{"formula": "PuCoSbH", "sg": "P3m1", "xc": "r2SCAN", "volume [Å³/atom]": 17.3}
{"formula": "TlCu3Te3", "sg": "R-3", "xc": "r²SCAN+rVV10", "volume [Å³/atom]": 25.6}
{"formula": "Ag5Al4", "sg": "P-1", "xc": "r2SCAN", "volume [Å³/atom]": 16.4}
{"formula": "Y8GeSe3S4", "sg": "R-3m", "xc": "r2SCAN", "volume [Å³/atom]": 22.7}
{"formula": "YRhO3", "sg": "C2/c", "xc": "r2SCAN", "volume [Å³/atom]": 11.7}
{"formula": "In2GaBi", "sg": "P2_1/m", "xc": "r²SCAN+rVV10", "volume [Å³/atom]": 26.0}
{"formula": "Eu5Sn2As6", "sg": "Pbam", "xc": "r²SCAN+rVV10", "volume [Å³/atom]": 26.9, "experimental value": "volume = 27.68 Å³/atom (150 K, diffraction)"}
{"formula": "Y2NiPt", "sg": "Pmc2_1", "xc": "r2SCAN", "volume [Å³/atom]": 21.2}
{"formula": "CrNi5Sb", "sg": "P4/mmm", "xc": "r2SCAN", "volume [Å³/atom]": 12.9}
{"formula": "Fe4Co8Al3Si", "sg": "R-3m", "xc": "r2SCAN", "volume [Å³/atom]": 11.2}
{"formula": "La6ZnGe2", "sg": "Immm", "xc": "r2SCAN", "volume [Å³/atom]": 31.1}
{"formula": "C11H15N5S", "sg": "P-1", "xc": "r²SCAN+rVV10", "volume [Å³/atom]": 9.1}
{"formula": "Pt3Au5", "sg": "Cmmm", "xc": "r2SCAN", "volume [Å³/atom]": 16.6}
{"formula": "LiRhPdIn", "sg": "F-43m", "xc": "r2SCAN", "volume [Å³/atom]": 15.0}
{"formula": "MgRh4In3", "sg": "I4/mmm", "xc": "r2SCAN", "volume [Å³/atom]": 16.0}
{"formula": "Li2WCl6", "sg": "R-3", "xc": "r²SCAN+U+rVV10", "volume [Å³/atom]": 21.5}